With r²SCAN+D4, we obtain for Cr₅Ge₃ in I4/mcm, no. 140 a volume of 14.9 Å³ per atom.

With vdW-DF-cx, we obtain for corundum-type chromium(III) oxide a calculated band gap of 1.47 eV. Measurements on Cr2O3 (R-3c) find a band gap of 3.5 eV (eskolaite).

With DFT-PBEsol, we obtain for copper (Cu) an isotropic shear modulus of 60.2 GPa, an isotropic Young's modulus of 161 GPa, an isotropic Poisson's ratio of 0.341, an elastic constant C11 of 210 GPa, an elastic constant C12 of 148 GPa and an elastic constant C13 of 148 GPa. In experiments on it, the shear modulus is 48 GPa (fcc), the Young's modulus is 130 GPa (fcc), the Poisson's ratio is 0.34 (fcc, 298 K), the C11 is 168.4 GPa (cubic, single crystal, 298 K) and the C12 is 123.9 GPa (single crystal, 298 K).

With optB86b-vdW, we obtain for defect chalcopyrite mercury indium selenide a calculated least direct gap of 0.47 eV. In experiments on HgIn2Se4 (I-4), the band gap is 1.45 eV.

With B3LYP, we obtain for Pb₃BiV₃O₁₂ in Cc, no. 9 a volume of 17.7 Å³ per atom.

With DFT (LDA), we obtain for NaCl-type gadolinium arsenide an energy of formation of -1.57 eV per atom. In experiments on it, the formation enthalpy is -74.4 kcal/mol, or -1.61 eV/atom (NaCl structure).

With PBE0, we obtain for cesium antimony bromide (Cs₃Sb₂Br₉) in P3̄m1, no. 164 (based on the r²SCAN-rVV10 crystal structure) a calculated band gap of 3.02 eV. Experiment gives it an optical gap of 2.52 eV (powder, absorption edge).

With DFT-r2SCAN, we obtain for perovskite potassium magnesium fluoride a bulk modulus of 80 GPa. Measurements on it find a bulk modulus of 75 GPa (cubic perovskite, adiabatic).

Calculations on Pd₂HfGa in Fm3̄m, no. 225 with LAK yield a net moment of 0.00 μB per atom.

With PBE+D3, we obtain for Tb₄GaSbS₉ in Aea2, no. 41 a volume of 21.4 Å³ per atom. In experiments on Tb4GaSbS9 (Aea2), the volume is 21.94 Å³/atom (293 K, diffraction).

With vdW-DF3-opt2, we obtain for RbInS2 in C2/c a lattice constant a of 11.082 Å, a lattice constant b of 11.082 Å, a lattice constant c of 15.582 Å and a cell angle β of 100.28 degrees. When it is measured, a = 11.065, b = 11.064, c = 15.58 Å (single crystal, 153 K, single-crystal X-ray diffraction, on the paper's own axes).

With DFT-HSE06, we obtain for barium magnesium fluoride (BaMgF₄) in Cmc2₁, no. 36 (remark: of the electrons alone, at long wavelengths) a refractive index of 1.47 and a birefringence of 0.0300. In the lab, it shows a refractive index of 1.4678 (single crystal, at 532 nm, middle principal value, 298 K).

Calculations on olivine-type cadmium orthogermanate in Pnma, no. 62 (r2SCAN-optimized structure) with G₀W₀@r²SCAN yield a calculated least direct gap of 3.25 eV.

With revPBE, we obtain for Cr₃Ir in Pm3̄n, no. 223 a lattice constant a of 4.701 Å. Experimentally, it has a = 4.668 Å (diffraction).

Calculations on hexaindium heptasulfide (In₆S₇) in P2₁/m, no. 11 with DFT-HSE06 yield a lattice constant a of 9.169 Å, a lattice constant b of 3.908 Å, a lattice constant c of 17.463 Å and a cell angle β of 102.15 degrees. In the lab, it shows a = 9.088 Å (on the paper's own axes).

With HSE06+D3, we obtain for filled skutterudite PrRu₄P₁₂ an energy of formation of -0.93 eV per atom.

With r²SCAN+rVV10, we obtain for MnSiO3 in P21/c a cohesive energy of 6.00 eV per atom.

With r²SCAN0, we obtain for strontium hydroxide (Sr(OH)₂) in Pnma, no. 62 an energy of formation of -1.99 eV per atom. In the lab, it shows a formation enthalpy of -968.9 kJ/mol (298 K).

Calculations on Ba(N3)2 in P21/m with revPBE yield an electronic permittivity of 2.85.

Calculations on portlandite slaked lime with DFT-PBE yield a volume of 11.4 Å³ per atom. As measured, it has a volume of 10.84 Å³/atom (83 K, diffraction).

Calculations on K₂PdSe₁₀ in Pbam, no. 55 with MS2 yield a lattice constant a of 8.447 Å, a lattice constant b of 16.643 Å and a lattice constant c of 11.142 Å.

Calculations on fluorite-type cobalt disilicide with optB86b-vdW yield a volume of 12.7 Å³ per atom. When it is measured, the volume is 12.87 Å³/atom (diffraction).

With vdW-DF3-opt2, we obtain for bismuth silicon oxide (Bi₁₂SiO₂₀) in I23, no. 197 a bulk modulus of 63 GPa. As measured, it has a bulk modulus of 63 GPa (powder, synchrotron X-ray diffraction under pressure).

Calculations on auricupride (Cu₃Au) with revTPSS yield an elastic constant C33 of 221 GPa, an elastic constant C44 of 90.2 GPa and an elastic constant C66 of 90.2 GPa. Experiment gives Cu3Au (Pm-3m) a C44 of 66.3 GPa (single crystal).

Calculations on cristobalite-like boron phosphate with revPBE+D3 yield a static permittivity of 5.0.

Calculations on B1 sodium bromide with PBE+D3 (remark: of the electrons alone, at long wavelengths) yield a refractive index of 1.71 and a birefringence of 0.000. Experimentally, it has a refractive index of 1.6412 (at 589.3 nm).

Calculations on PrPt2 in Fd-3m with SCAN yield an energy of formation of -1.24 eV per atom.

With r²SCAN, Reuss's bound at 300 K, we obtain for NaSi3BO8 in P-1 a bulk modulus of 67 GPa. Experimentally, it has a bulk modulus of 68.7 GPa (triclinic feldspar, B ordered in T1o, high-pressure powder X-ray diffraction).

Calculations on B2 TmCd with AM05 yield an elastic constant C33 of 86.3 GPa, an elastic constant C44 of 50.7 GPa and an elastic constant C66 of 50.7 GPa.

With DFT (LDA), we obtain for Hf₃Si₂ in P4/mbm, no. 127 a lattice constant a of 6.924 Å and a lattice constant c of 3.568 Å. Experiment gives Hf3Si2 (P4/mbm) a = 7, c = 3.671 Å (U3Si2 type).

With r²SCANh, we obtain for Ba₂Cu₃O₄Cl₂ in I4/mmm, no. 139 a spin moment of Cu of 0.70 μB. In the lab, it shows an ordered moment of 0.61 μB (for Cu, the larger of two copper sites' nearly equal moments, at 5 K, by neutron diffraction, on a powder).

Calculations on lutetium nitride (LuN) in Fm3̄m, no. 225 with DFT-PBEsol yield a lattice constant a of 4.702 Å. Experiment gives it a = 4.76 Å.